DFT results

| Formula | Space group | System | Method | Remark | Result | measured |
|---|---|---|---|---|---|---|
| full-Heusler TiFe2Si | - | on the lattice of TiFe2Ge | DFT (LDA) | - | maximum local spin moment 0.000 μB; isotropic Poisson ratio (VRH) 0.236; isotropic aggregate VP 7.734 km s⁻¹; polycrystalline shear wave velocity 4.548 km s⁻¹; Debye temperature from elastic constants 667.5 K | - |
| MnCu2SeO6 | R3 | on the lattice of MnCu2TeO6 | mBEEF | - | maximum local spin moment 2.581 μB | - |
| VOBr2 | Immm | spins alternating (110) planes | rev-vdW-DF2 | - | maximum local spin moment 0.928 μB; energy relative to the ferromagnetically initialized configuration -7.21 meV per V atom | - |
| Cs4IrS4 | C2/m | - | DFT (LDA) | not the ground state; doubtful: the run may have ended in a false, metastable or unconverged electronic or spin state | maximum local spin moment 0.005 μB | - |
| LiLa2RuO6 | C2/m | -3.6% biaxial strain in the (001) plane, other dimensions held | DFT-PBEsol | - | maximum local spin moment 1.382 μB; strain energy 31.50 meV/atom; average in-plane normal stress (+ tensile, − compressive) -12.83 GPa | unstrained LiLa2RuO6 (P21/c): ordered moment = 2.2 μB (powder, for Ru, neutron diffraction) |
| CuCrO2 | P63/mmc | spins parallel | PBEsol+SOC | - | maximum local spin moment 2.816 μB; largest magnitude of the atomic orbital moment μL 0.030 μB | CuCrO2 (R-3m): ordered moment = 2.8 μB (single crystal, for Cr, 5 K, neutron diffraction) |
| FeIr2 | C2/m | spins parallel | DFT (LDA) | - | maximum local spin moment 1.124 μB | - |
| PdNiF6 | R-3 | spins up-up-down-down | DFT-r2SCAN | - | maximum local spin moment 1.694 μB; energy measured from the state obtained with initially parallel spins 4.350 meV per Ni atom | - |
| rhombohedral BiFeO3 | R3c | - | DFT-r2SCAN | - | maximum local spin moment 3.956 μB | ordered moment = 3.7 μB (perovskite, for Fe, neutron diffraction) |
| ErOH | F-43m | - | DFT-r2SCAN | - | maximum local spin moment 2.885 μB | - |
| CuMn2Se4 | Fd-3m | spins tetrahedral | WC | - | maximum local spin moment 2.656 μB; E − E(FM start) 20.91 meV per Mn atom | - |
| MnZnS2 | P3m1 | spins ferromagnetic | DFT-HSE06 | - | maximum local spin moment 4.491 μB | - |
| Cu2MnGa | Fm-3m | spins up-up-down-down | DFT-PBEsol | - | maximum local spin moment 3.422 μB; E − E(FM start) 104.4 meV per Mn atom; average DOS within approximately ±0.4 eV of the Fermi level 0.442 states/eV per atom | - |
| CdHgMn2S4 | I-42m | - | DFT-r2SCAN | - | maximum local spin moment 4.410 μB | - |
| OsHBr2Cl4 | C2/m | -3% biaxial strain in the (100) plane | HSE06+D3 | - | maximum local spin moment 2.085 μB; strain energy 4.093 meV/atom; average in-plane normal stress (+ tensile, − compressive) -0.802 GPa | - |
| Sr2CoB2O6 | C2/m | - | BEEF-vdW | - | maximum local spin moment 2.622 μB | - |
| MnV5B8 | C2 | -1.5% biaxial strain in the (100) plane, other dimensions held | DFT-HSE06 | doubtful | maximum local spin moment 2.903 μB | - |
| cubic perovskite TlNiF3 | Pm-3m | -2% biaxial strain in the (110) plane | DFT-r2SCAN | doubtful: the result may have an error that comes from the set-up or the analysis | maximum local spin moment 1.723 μB | - |
| SrAg2IrF8 | P2/m | on the lattice of BaAg2IrF8 | DFT-HSE06 | - | maximum local spin moment 0.805 μB | - |
| MnBr3 | R-3 | spins ferromagnetic | DFT (LDA) | - | maximum local spin moment 3.537 μB | - |
| C12H10CuN12 | P-1 | -1.5% biaxial strain in the (001) plane | r²SCAN+D4 | - | maximum local spin moment 0.678 μB | - |
| MnInAsSe | R3m | - | LAK | not the ground state | maximum local spin moment 4.446 μB | - |
| MnNiTe | R3m | - | PBEsol+SOC | - | maximum local spin moment 3.837 μB; largest magnitude of the atomic orbital moment μL 0.024 μB | - |
| SbNi2GaO6 | R3 | - | vdW-DF-cx+U | - | maximum local spin moment 1.776 μB | - |